compound  symmetry  case  functional  remark  result  lab value
3R-TaS2  R3m  -  r2SCAN+rVV10  -  signed spin polarisation of the current (majority +, minority −) 17 %; rms Fermi velocity 2.55 10⁵ m/s; minimum plasma frequency over all directions 0.51 eV; resistivity–mean free path product 26.9 10⁻¹⁶ Ω m²; ρ × λ (best axis) 18.3 10⁻¹⁶ Ω m²; ρλ along the worst axis 409.0 10⁻¹⁶ Ω m²  -
Ca₂CdAs₂  #36  -  DFT-HSE06  -  calculated min. direct gap 1.57 eV  band gap = 1.0 eV (UV/vis absorption)
La₂CuSb₄  #115  -  r2SCAN+rVV10  -  ratio of the two largest principal plasma energies (smaller/larger) 1; flat-surface absorptance averaged over the solar spectrum 46 %; visible light transmittance of a film 200 nm thick 0.00 %; localised surface plasmon Q factor (−ε_1/ε_2) for 555 nm light 0.00; optical reflectivity at a wavelength of 555 nm 40 %; polarization contrast in reflectance at 555 nm 5 points  -
Bi₅Cu₄S₁₀(201) surface  #12  -  DFT-PBEsol  perhaps lowered by a distortion  γ_surf 0.3 J/m²  -
LiMnVO₄  #63  -  Boltzmann equation in r2SCAN+U  without scattering by spins  ratio of κ_ph along the most conductive direction to that along the least conductive (300 K, Boltzmann equation, r²SCAN+U) 1.26; lattice thermal conductivity along the least conductive direction at 300 K (BTE, r2SCAN+U) 5.54 W/mK; r2SCAN+U BTE lattice thermal conductivity κ_lat at 300 K, averaged over x, y and z 6.19 W/mK; mean phonon thermal conductivity κ_ph at 300 K and 50 nm grain size calculated using r2SCAN with a Hubbard U correction 4.0 W/mK  -
BaPdGe₂  #63  -  DFT-r2SCAN  -  spectral width of the hyperbolic region 0.00 eV; CIELAB chroma C*_ab 7; L* colour parameter 72; a* 3; CIELAB b* 6; smallest eigenvalue of the plasma frequency tensor 2.42 eV  -
Cu₂ZrTe₂Se  #12  -  DFT-HSE06  -  formation energy from the elements -0.8 eV atom⁻¹  -
Pr₂Ga  #62  -  r2SCAN+rVV10  -  G 19 GPa; elastic modulus (E) 50 GPa  -
ordered Mg₀.₇₅Zn₀.₂₅Te(001) surface  #121  -  r2SCAN+rVV10  -  γ_surf 0.6 J/m²  -
Ag₂CuRuO₄  #10  -  r2SCAN+U  -  cell volume per atom 13 Å³ per atom  -
Fe₂GeO₄  #227  -  r2SCAN+U with the gap of HSE06, with independent particles  -  imaginary refractive index k of the film at 193 nm 0.62; refractive index n of the film at 193 nm 2.12  -
AgCuCdSiTe₄  #82  -  DFT-r2SCAN  -  aa component of the lattice thermal conductivity tensor at 300 K (BTE with r2SCAN force constants) 2.21 W/mK; component of the lattice thermal conductivity tensor along b at 300 K (DFT-r2SCAN, BTE) 2.21 W/mK; lattice thermal conductivity κ_L in the c direction at 300 K from the phonon BTE with the r2SCAN functional 1.90 W/mK; r2SCAN BTE mean free path Λ_50 at 50% thermal conductivity accumulation at 300 K 102.7 nm; mean κ_lat at 300 K with no phonon–isotope scattering (r2SCAN phonon BTE) 2.13 W/mK; four-phonon contribution to the total scattering rate of heat-carrying phonons at 300 K (BTE, r2SCAN) 18.7 %  -
AgCuInGaTe₄  #82  -  DFT-HSE06  -  calculated band gap 1.1 eV  -
InSiP  #44  -  r2SCAN+rVV10  -  formation energy from the elements -0.2 eV atom⁻¹  -
Hf₂TiO₆  #60  temperature: 300  Boltzmann equation in r2SCAN  -  directionally averaged lattice contribution to the thermal conductivity at 300 K (DFT, r2SCAN) 3.84 W/mK; smallest principal value of the lattice thermal conductivity tensor at 300 K from the Boltzmann transport equation with r²SCAN 2.61 W/mK; r2SCAN Boltzmann-transport lattice thermal conductivity anisotropy (highest/lowest direction) at 300 K 1.71; average phonon linewidth-to-frequency ratio at 300 K from the Boltzmann transport equation with r2SCAN 2.20 %; r2SCAN BTE coherent share of κ_lat at 300 K 16.00 %  -
Cu2SiSe3  Cc  -  DFT-r2SCAN  -  calculated Kane parameter E_p for the transition across the lowest direct bandgap 1.87 eV  -